Calculated properties

Crystal	Symmetry	System	observed	Theory	Remark	Result
trigonal AlMoCN	No. 156	neutral C vacancy (VC), relative to the pure elements, supercell of 36 atoms	-	MACE-MPA-0 (machine-learned potential)	-	E_form 1.19 eV
monoclinic LaCoC	No. 14	(001) facet, slab thickness = 11.1 Å	-	GGA-PBEsol	-	calculated electronic band gap 0.00 eV
orthorhombic Ga₃BNP₃	No. 38	neutral P vacancy (VP) (next to 2 B), relative to the pure elements, supercell of 32 atoms	-	GGA-PBEsol	-	E_form 3.62 eV
monoclinic Mg₂Zn₂Se₃Te	No. 8	P incorporated on the Se sublattice (PSe) (next to 1 Mg and 3 Zn), 1 of 12 replaced	-	r2SCAN meta-GGA	-	length of lattice vector a 13.87 Å; b-axis lattice constant 4.106 Å; unit-cell edge length c 7.350 Å; ⟨d_NN⟩ (dopant site, 4-fold coordination) 2.358 Å; relative change in mean atomic volume -0.776 %
rhombohedral La₈GeSe₄S₃	No. 166	-	-	GGA-PBEsol	-	mean density of states in a window of roughly ±0.4 eV centred on E_F 0.501 states/eV per atom
orthorhombic SiSe2	Ibam	Ru substituting for Si, 1 in 12	-	rVV10	-	net μ_spin per cell 2 μ_B; largest local magnetic moment (spin contribution) 1.057 μ_B
rhombohedral YSc₃Ru₆Ni₂	No. 160	-	-	MACE-MPA-0 (machine-learned potential)	-	polycrystalline shear wave velocity 2.490 km/s; Debye temperature (elastic) 329.2 K
hexagonal UPt₃	No. 194	-	volume 17.62 Å³/atom (diffraction)	rVV10	doubtful	volume per atom 18.6 Å³/atom